Computed values

compound  space group  case  functional  remark  result  expt.
hexagonal ordered AlSe0.5S0.5  P6_3mc  2D form, 3 layers  hybrid DFT (HSE06)  -  calculated smallest direct gap 3.265 eV  -
trigonal TiMoN2  P3m1  neutral vacant Mo site (site 2 of 2), 32-atom cell, from the pure elements  DFT (LDA)  doubtful: it includes the strain energy of another functional's geometry  defect formation energy 1.93 eV  -
orthorhombic TaMo2N3  Pmm2  Ta-site Nb, 25% Nb  DFT-PBE  -  density of states within about 0.4 eV of the Fermi energy 0.451 states/eV per atom  -
α-Ga2O3  R-3c  neutral Li interstitial, 40-atom cell, O-rich  DFT (r2SCAN)  doubtful: it includes the strain energy of another functional's geometry  defect formation energy 1.13 eV  -
L12 PdPt3(111) surface  -  9.1 Å film  DFT-PBE  -  mean NN distance 2.780 angstrom; vertical distance between the film's topmost and bottommost nuclei 7.018 angstrom; shortest nearest-neighbor distance 2.772 angstrom  -
monoclinic In3AsSb2  Cm  As-site Te, 1 in 5  PET-OMat-S (machine-learned potential)  -  substitution energy E_sub -0.23 eV  -
layered hexagonal aluminum nitride  -  -  revPBE+D3  -  calculated electronic band gap 3.50 eV  AlN (phase not stated): band gap 6.2 eV (298 K, second group's measurement, ±0.1 eV, optical absorption)
trigonal zinc silicon nitride (ZnSiN2)  P3m1  neutral Cu in an interstitial position, 36-atom cell  DFT-PBEsol  -  maximum host-atom displacement 2.004 angstrom  -
K2NiF4-type barium orthostannate(001) surface  -  6.6 Å film  DFT (LDA)  -  mean NN distance 2.257 angstrom; vertical distance between the film's topmost and bottommost nuclei 4.054 angstrom; shortest nearest-neighbor distance 2.027 angstrom  -
GeSi2  P3m1  P substituting for Ge (site 1 of 4), 1 in 12  DFT-PBEsol  doubtful: it includes the strain energy of another functional's geometry  substitution energy E_sub 0.23 eV  -
coloradoite (mercuric telluride)  -  -  Stillinger-Weber (force field)  -  atomic volume 33.7 A^3/atom  volume 33.85 Å³/atom (diffraction)
CsCl-type MgLa(110) surface  -  8.4 Å film  DFT-PBE  -  mean NN distance 3.374 angstrom; vertical distance between the film's topmost and bottommost nuclei 5.533 angstrom; shortest nearest-neighbor distance 3.345 angstrom  -
trigonal CaAlAs(11-20) surface  P3m1  9.9 Å film  PBE+D3(BJ)  -  electron affinity 3.34 eV  -
Sn2SiS4  P21/c  -  DFT (LDA)  doubtful: it includes the strain energy of another functional's geometry  formation energy from the elements -0.76 eV atom⁻¹  -
Pd2Au3Ag  C2/m  (100) surface, 4.6 Å film  EAM (force field)  -  E_surf 1.09 J m⁻²  -
orthorhombic CdMg2ZnO4  Amm2  -  DFT-PBEsol  -  bulk modulus K 112 GPa  -